Crystal, Symmetry, Theory, Result, measured
Sr5Ti5O13, P-1, r2SCAN+U shifted to the HSE06 gap, "refractive index in the long-wavelength limit 2.56; clamped-ion dielectric permittivity ε(∞) 6.55; real refractive index (589 nm) 2.37; static electronic birefringence 0.476; optical birefringence at 589 nm 0.351; E_onset (direct absorption, α = 1/μm) 1.00 eV", -
Ca3NiTiO6, R-3c, r2SCAN+U, shear modulus 70.3 GPa; Young's modulus E 177 GPa; lateral contraction ratio ν 0.26; ρ 4.08 g/cm3; bulk modulus under hydrostatic loading 121 GPa; universal anisotropy index A^U 0.40, -
Co5Ni, Amm2, r2SCAN, cell volume per atom 10.6 Å³ per atom, -
Rb4Mn3Cl10, I4/mmm, r2SCAN+U+rVV10, me* 1.50 mₑ, -
C11H15N3O5, P21, r2SCAN+rVV10, cell volume per atom 9.1 Å³ per atom, -
CaAlSi, I41md, r2SCAN, volume-normalized absorption cross section of a small nanosphere in water (400–700 nm) 13 μm²/μm³; volume-normalized absorption cross section of a small nanosphere in water (700–1350 nm) 8.2 μm²/μm³, -
Ag5PdF8, I-4, HSE06, calculated direct band gap 1.20 eV, -
Y2ScPt7P3, I-4m2, r2SCAN, D(EF) 0.35 per eV per atom, -
SrNiSi, P21/c, r2SCAN, number of 3d electrons per nickel atom in filled states 9.0; Ni 3d-band center vs. EF (occupied states) -2.14 eV; number of 3p electrons per silicon atom in filled states 3.5; Si 3p-band center vs. EF (occupied states) -2.56 eV, -
LaRu2As2, P4/nmm, r2SCAN, lanthanum 5d density of states at the Fermi energy per eV per lanthanum atom 0.62; lanthanum 4f density of states at the Fermi energy per eV per lanthanum atom 0.10; ruthenium 4d density of states at the Fermi energy per eV per ruthenium atom 0.77; arsenic 4s density of states at the Fermi energy per eV per arsenic atom 0.048; arsenic 4p density of states at the Fermi energy per eV per arsenic atom 0.30, -
LiPt2, Fd-3m, r2SCAN, shear modulus 74.9 GPa; Young's modulus E 193 GPa; lateral contraction ratio ν 0.29; ρ 13.1 g/cm3; bulk modulus under hydrostatic loading 150 GPa; universal anisotropy index A^U 0.62, -
HfPt4Cu3, I4/mmm, r2SCAN, CIELAB lightness L* 79; a* coordinate in CIELAB color space 1; colour coordinate b* -5; metric chroma C*ab 5, -
Ca2Rh2Tl3, C2/m, r2SCAN, NN Rh–Tl separation 2.71 Å; NN Ca–Rh separation 2.97 Å, -
Ba4SnP4, P42/nmc, r2SCAN+rVV10, NN Sn–P separation 2.54 Å; NN Ba–P separation 3.24 Å, -
K5SnSb3, P21/c, r2SCAN+rVV10, cell volume per atom 37.6 Å³ per atom, volume 37.59 Å³/atom (diffraction)
Tl2DyBiS4, P2/m, r2SCAN+rVV10, NN Dy–S separation 2.75 Å; NN Bi–S separation 2.82 Å; NN Tl–S separation 3.16 Å, -
ZnGaAl4, P21/m, r2SCAN, elastic constant C11 118 GPa; elastic constant C12 61.0 GPa; elastic constant C13 69.6 GPa; elastic constant C22 130 GPa; elastic constant C23 65.1 GPa; elastic constant C33 129 GPa, -
Na2BaCrO4, I-42m, r2SCAN+U, calculated band gap Eg 2.34 eV, -
Ca5PtAg2, Pbam, r2SCAN, width of the hyperbolic frequency range 0.00 eV; mean imaginary dielectric constant ε₂ due to interband transitions at wavelengths of 800 to 2500 nm 36, -
InHCl4, C2/c, r2SCAN with spin–orbit coupling, spin splitting of the valence band 0.00 meV; valence-band linear Rashba/Dresselhaus spin-splitting coefficient 0.00 eV Å; spin-orbit-induced spin splitting in the conduction band 0.00 meV; spin-splitting coefficient α for conduction electrons 0.00 eV Å, -
Ti2NbBi, P4/mmm, r2SCAN, average partial charge on titanium by Bader partitioning 0.84 e; average partial charge on niobium by Bader partitioning -0.35 e; average partial charge on bismuth by Bader partitioning -1.33 e, -
KCrTeO6, P312, r2SCAN shifted to the HSE06 gap, "calculated absorption onset relative to the band gap 0.06 eV; E_onset (direct absorption, α = 10/μm) 2.73 eV; direct absorption coefficient at 589 nm 0.00 per μm; ideal solar cell efficiency for a 0.5 μm thick absorber with direct absorption only 6.8 %", -
CuInGa2, Cmcm, r2SCAN, interband part of Im ε(ω) at a photon energy of 0.5 eV 117; interband part of Im ε(ω) at a photon energy of 0.75 eV 108; interband part of Im ε(ω) at a photon energy of 1 eV 81; interband part of Im ε(ω) at a photon energy of 1.25 eV 61; interband part of Im ε(ω) at a photon energy of 1.5 eV 43; interband part of Im ε(ω) at a photon energy of 2 eV 22, -
ZnPtF6, R-3, r2SCAN, average partial charge on zinc by Bader partitioning 1.58 e; average partial charge on platinum by Bader partitioning 2.07 e; average partial charge on fluorine by Bader partitioning -0.61 e, -